ordered W0.5Mo0.5STe (#187), uniaxial strain ε = -0.5% along [0001] | DFT (r2SCAN) | theoretical bandgap energy 0.00 eV
beta-silicon carbide | GW (G0W0 from LDA) | theoretical lowest direct bandgap 5.674 eV; vs expt.: smallest direct gap 6.0 eV (3C, 298 K)
HfPt3Si4 (#6) | DFT (r2SCAN) | density of states within about 0.2 eV of the Fermi energy 0.441 states/eV per atom
ordered AlP0.6As0.4 (#160), (0001) biaxial strain, ε = +1.5% | PET-MAD-S 1.6 (machine-learned potential) | V/N 22.0 A^3/atom
B32 CdLi | PBEsol+D3(BJ) | E_form -0.28 eV atom⁻¹
Au3Ag3Sn2 (Pmm2), at 5 GPa | revPBE | density of states within about 0.2 eV of the Fermi energy 0.298 states/eV per atom
AsGa3P2 (#156), under 6 GPa | GFN1-xTB (tight binding) | V/N 21.2 A^3/atom
CoGe4Ni3 (#6), uniaxial strain ε = -2% along [001] | DFT (PBEsol) | V/N 12.9 A^3/atom
CdZn4Se5 (I-4m2) | DFT (PBEsol) | V/N 23.5 A^3/atom
N3Ti2Zr (#164) | optB88-vdW | theoretical bandgap energy 0.00 eV
CoNiBr4, sheet | DFT (PBE) | E_vac − E_CBM 5.59 eV
TiF (titanium monofluoride) (#131), under 10 GPa | DFT (PBEsol) | density of states within about 0.2 eV of the Fermi energy 0.971 states/eV per atom
HfO2 (P42/nmc), -1.6% biaxial strain in the (001) plane | DFT (PBE) | total energy per atom referenced to zero strain 10.88 meV atom⁻¹ | mean in-plane stress σ∥ (positive = tensile) -9.601 GPa
Fe2MnNi9 (#123), (001) biaxial strain, ε = +2.25% | RPBE | theoretical bandgap energy 0.00 eV
ordered In0.5Al0.5Sb (#8), uniaxial strain ε = +1% along [001] | DFT (PBE) | theoretical lowest direct bandgap 0.483 eV
ordered Ge0.5Si2.5N4 (#82), (001) biaxial strain, ε = +2% | GLLB-SC | theoretical lowest direct bandgap 5.696 eV
mullite-type Al4Bi2O9 | DFT (PBEsol) | maximum distance from Al to its first-shell neighbors 1.941 Å
NNa2O6P (#6) | DFT (PBEsol) | calculated density 2.235 g/cm^3 | mean distance to the closest neighbouring atom 1.560 Å | unit-cell parameter a 3.290 Å | lattice constant b 5.511 Å | lattice constant c 7.679 Å | β (conventional cell) 94.02 degrees
Rb12IClBr10 (C2/m), at 4.5 GPa | DFT (r2SCAN) | electron effective mass m* 0.31 m_0
B2 TiRu (Pm-3m), +3.6% biaxial strain in the (111) plane | DFT (r2SCAN) | V/N 15.0 A^3/atom; vs expt.: unstrained TiRu (Pm-3m): volume 14.47 Å³/atom (diffraction)
monoclinic sodium hydroxide, uniaxial strain ε = -1.5% along [010] | GW (G0W0 from PBE) | theoretical lowest direct bandgap 5.843 eV
BiCuH4 (#65) | DFT (r2SCAN) | DOS at EF 0.178 states/eV per atom
Cd2ClFO (#67) | DFT (PBE) | calculated density 4.133 g/cm^3 | mean distance to the closest neighbouring atom 2.312 Å | unit-cell parameter a 6.039 Å | lattice constant b 13.06 Å | lattice constant c 6.014 Å | avg. NN distance at the Cd site (4 neighbors) 2.321 Å
ZnRhP2 (R3m) | PET-OMat-S (machine-learned potential) | elastic stiffness c44 1.65 GPa | Poisson's ratio (Hill) 0.471
Cu3Au-type MnZn3 | DFT (r2SCAN) (remark: not the ground state; doubtful) | V/N 13.9 A^3/atom; vs expt.: volume 14.38 Å³/atom (diffraction)
CdIn2S4 (cadmium indium sulfide) (#5) | DFT (r2SCAN) | V/N 26.2 A^3/atom; vs expt.: CdIn2S4 (Fd-3m): volume 22.48 Å³/atom (diffraction)
wurtzite cadmium sulfide (#186), (11-20) biaxial strain, ε = +1.2% | rSCAN | electron effective mass m* 0.14 m_0; vs expt.: unstrained CdS (wurtzite, P63mc): electron mass 0.21 m_e (300 K)
O6Pb3Se (#11) | rev-vdW-DF2 | calculated density 7.609 g/cm^3 | mean distance to the closest neighbouring atom 1.974 Å | unit-cell parameter a 7.276 Å | lattice constant b 5.823 Å | lattice constant c 8.500 Å | β (conventional cell) 105.1 degrees
N4Nb2TaV (#160) | DFT (PBE) | E_form -0.95 eV atom⁻¹
Ni (nickel) | AM05 | bulk modulus B 227 GPa; vs expt.: bulk modulus 183 GPa (polycrystal, 293 K)
Li2PdSe2 (Immm) | SevenNet-l3i5 (machine-learned potential) | V/N 21.3 A^3/atom
ordered AlTe0.25Se0.5S0.25 (#143) | PBE+D3(BJ) | electron effective mass m* 0.49 m_0